crystal; space group; case; functional; remark; result; measured
LaAgTiO4; P4/nmm; -; r2SCAN meta-GGA; -; formation energy from the elements -2.81 eV/atom; -
Ba3In2O5I2; I4/mmm; -; r2SCAN+rVV10; -; cell volume per atom 21.7 A^3/atom; -
Ca2P2Se6; P21/c; -; r2SCAN+rVV10; -; net magnetic moment μ 0.00 μ_B/atom; -
BaRhSi; P4/nmm; -; r2SCAN+rVV10; -; "mass per unit volume 5.32 g/cc; E_coh 5.12 eV/atom"; -
A15 Nb3Ir; -; -; r2SCAN meta-GGA; -; net magnetic moment μ 0.00 μ_B/atom; -
CeZrRe4; P-3m1; (10-10) surface; GGA-PBE; -; WF 3.28 eV; -
Si:B ([B] = 10^15.3 cm⁻³) grown at 1100 °C; -; -; VASP (PBEsol with hybrid band edges); -; "base-10 logarithm of the hole concentration per cm³ 15.30; acceptor ionisation energy 0.0274 eV; log₁₀(compensating charge density/cm⁻³) 12.22; dopant chemical potential relative to saturation -1.42 eV"; -
La2Al3Ge4; Cmce; H_i center; r2SCAN meta-GGA; -; "E_bind (single H interstitial) -0.54 eV; relaxation volume of one H interstitial 3.5 Å³; change in total magnetic moment of the cell on adding one H atom 0.00 μB"; -
SrCa3CdF10; Cm; -; r2SCAN+rVV10; -; "mass per unit volume 4.12 g/cc; E_coh 5.18 eV/atom"; -
Hf2Ni; I4/mcm; -; r2SCAN meta-GGA; -; formation energy from the elements -0.32 eV/atom; -
La6WO12; R-3; -; HSE06 hybrid DFT; -; calculated Eg 4.59 eV; -
TiC-gated stack (high-k: 1.2 nm HfO2, IL: 0.4 nm SiO2) incorporating 3 C (O plane) and 4 W (contact plane); -; -; our DFT code (PBE); -; "Vth 0.524 V; channel sheet density Ns 4.00 10¹²/cm²; effective work function φ_eff 4.71 eV; work of separation 8.35 J m⁻²"; -
AcPdGe; P63/mmc; (10-13) surface plane; r2SCAN meta-GGA; -; WF 3.16 eV; -
ThTeS; P213; -; r2SCAN+rVV10; -; "mass per unit volume 6.92 g/cc; E_coh 5.81 eV/atom"; -
tin ejected from its lattice site in GaSb under an applied strain of −1.15%; -; -; GGA-PBEsol; -; relaxation volume Ω_rel of the pair -15.3 Å³; -
PuFeC2; Amm2; (111) surface plane; RPBE; on the PuFe side of (111), nearest to Fe; "activation barrier Ea for dissociating gaseous N2 on the surface, calculated with the RPBE functional 1.12 eV; RPBE activation energy for N2* dissociation 1.34 eV; N2 dissociation TS energy (RPBE) 1.12 eV"; -
Er2ScNi2; C2/m; no spin; r2SCAN meta-GGA; -; "mass per unit volume 8.10 g/cc; D(EF) 0.738 per eV per atom"; -
CuInS2 grown at 950 °C (anion share 1, Cu share 1) with Be at a doping level of 10^19.5 cm⁻³; -; -; our DFT code (r2SCAN); -; "base-10 logarithm of the hole concentration per cm³ 21.03; log₁₀(compensating charge density/cm⁻³) 18.22; dopant chemical potential relative to saturation -0.255 eV"; -
marshite (copper(I) iodide); -; -; r2SCAN+D4; -; net magnetic moment μ 0.00 μ_B/atom; -
Ni3GaAlSi; Cmcm; -; a learned potential, on a structure that the potential relaxed and DFT didn't; -; "MLIP-relaxed volume (no DFT relaxation) 11.54 A^3/atom; MLIP formation energy (MLIP-relaxed structure, no DFT relaxation) -0.494 eV/atom; ΔE_MLIP vs. competing phases (MLIP-relaxed, not DFT-relaxed) 65 meV atom⁻¹"; -
Mg4PdPt4; I4/mmm; -; r2SCAN meta-GGA; -; "mass per unit volume 11.76 g/cc; E_coh 4.50 eV/atom; D(EF) 0.284 per eV per atom"; -
BaRh2; P4332; -; GGA-PBEsol; -; cell volume per atom 24.4 A^3/atom; -
ScIrB4; P-6m2; -; r2SCAN meta-GGA; -; "mass per unit volume 7.86 g/cc; signed distance to the hull of all other phases (positive above) 482 meV atom⁻¹; E_coh 6.15 eV/atom; D(EF) 0.44 per eV per atom"; -
rock-salt lanthanum antimonide; -; -; r2SCAN meta-GGA; -; formation energy from the elements -1.53 eV/atom; formation enthalpy = -261.1 kJ/mol (300 K, direct-reaction isoperibol calorimetry)
CaTbAl6; P-6m2; -; r2SCAN meta-GGA; 4f moments left out; net magnetic moment μ 0.00 μ_B/atom; -
K2MgCl4; I4/mmm; -; evGW0; -; calculated Eg 8.67 eV; -
dimethylboron chloride (100 °C); -; -; B3LYP-D3(BJ); -; "E_saddle (oxide) 0.26 eV; reaction energy ΔE on oxide -0.49 eV"; -
ThBeAsN; R-3m; -; HSE06+D3; -; "calculated smallest valence-to-conduction band separation at the same k-point 1.61 eV; mass per unit volume 8.14 g/cc; signed distance to the hull of all other phases (positive above) 241 meV atom⁻¹"; -
Fe5AlSi4; Cmmm; -; r2SCAN meta-GGA; -; calculated Eg 0.00 eV; -
full-Heusler Co2HfSi; -; -; r2SCAN meta-GGA; -; net magnetic moment μ 0.50 μ_B/atom; -
lithium sulfate; Fddd; -; r2SCAN meta-GGA; -; "mass per unit volume 2.60 g/cc; E_coh 4.50 eV/atom"; Li2SO4 (α, monoclinic, P21/c): density = 2.221 g/cm³ (293 K)
Y2Ru2Al; C2/c; (11-1) surface; r2SCAN meta-GGA; on (11−1), nearest to Ru; "dissociation barrier of adsorbed N2 (r2SCAN) 1.15 eV; ETS(N2 dissociation, r²SCAN) -0.77 eV; adsorption energy ΔE_ads of N2 dissociated into neighboring fragments, calculated with r2SCAN -2.36 eV"; -